Computed values

At the r2SCAN level, cubic nickelous oxide (NiO) (Fm-3m) (+1.6% biaxial strain in the (001) plane) (remark: not the ground state) shows a volume of 9.4 Å³/atom. As measured, unstrained NiO (Fm-3m) has a volume of 9.11 Å³/atom (diffraction). At the r2SCAN level, Hf7Si (I4/mmm) shows a volume of 20.9 Å³/atom. At the PBEsol level, tetragonal intermetallic Ce2Pt4ZnPb3 (P-4m2) shows a volume of 21.6 Å³/atom. According to HSE06, tetragonal GeNb2Ni2Si3 (P4mm) has a volume of 13.5 Å³/atom. At the r2SCAN level, cubic monocalcium silicate perovskite shows a volume of 9.1 Å³/atom. Measurements on CaSiO3 (P-1) find a volume of 12.56 Å³/atom (diffraction). According to PBEsol, Sr2LaWO6 (C2/m) (+1% biaxial strain in the (001) plane) has a volume of 14.9 Å³/atom. At the LDA level, NaBeP (P63/mmc) shows a volume of 16.2 Å³/atom. According to MACE-MPA-0 (machine-learned potential), orthorhombic ordered SrIn0.75Al0.25 (Pmm2) has a volume of 34.5 Å³/atom. At the MACE-MPA-0 (machine-learned potential) level, copper (Cu) shows a volume of 12.1 Å³/atom. In the lab, it shows a volume of 11.49 Å³/atom (180 K, diffraction). At the r2SCAN level, orthorhombic CdCu2S4Si (Pmn21) shows a volume of 19.1 Å³/atom. Experiment gives it a volume of 19.24 Å³/atom (diffraction). At the MACE-MPA-0+D3(BJ) (machine-learned potential) level, C20H17N3O3 (P1) (at 1.5 GPa) shows a volume of 9.3 Å³/atom. Measurements on C20H17N3O3 (P1) at ambient pressure find a volume of 10.45 Å³/atom (293 K, diffraction). At the PBEsol level, B20 chromium monosilicide (+3% biaxial strain in the (111) plane) shows a volume of 12.2 Å³/atom. Measurements on unstrained CrSi (P213) find a volume of 12.33 Å³/atom (diffraction). At the HSE06 level, Cu2CdIn2Se5 (Cm) (-1.6% biaxial strain in the (001) plane) shows a volume of 25.3 Å³/atom. At the PBEsol level, rhombohedral hafnium vanadium oxide (Hf3V2O10) (R-3m) shows a volume of 9.8 Å³/atom. According to r2SCAN, tetragonal lead lanthanum niobium oxide (PbLa2Nb2O9) (I4/mmm) has a volume of 14.0 Å³/atom. According to PBEsol, tetragonal copper hafnium nitride (CuHfN2) (I41/amd) has a volume of 11.3 Å³/atom. According to PET-OMat-S (machine-learned potential), triclinic AgCu3Ge2S4Se2 (P1) has a volume of 20.8 Å³/atom. According to r2SCAN, monoclinic nickel silver tin antimonide (Ni3AgSn2Sb) (Cm) (at 12 GPa) has a volume of 15.8 Å³/atom. According to PBEsol, orthorhombic silver manganese titanium selenide (AgMnTiSe4) (Imma) has a volume of 21.4 Å³/atom. According to MACE-MPA-0 (machine-learned potential), tetragonal intermetallic Cr5Ir (P4/mmm) (at 8 GPa) has a volume of 12.0 Å³/atom. According to PBEsol, K2IrF6 (P-3m1) has a volume of 14.7 Å³/atom. In experiments on it, the volume is 15.00 Å³/atom (diffraction). At the GAM level, Hg5STe4 (Imm2) (+3% biaxial strain in the (010) plane) shows a volume of 38.5 Å³/atom. According to r2SCAN, tetragonal intermetallic Mn4Co5 (I4/mmm) has a volume of 12.2 Å³/atom. At the rVV10 level, cubic intermetallic CoIrAl (F-43m) (spins parallel) shows a volume of 16.3 Å³/atom.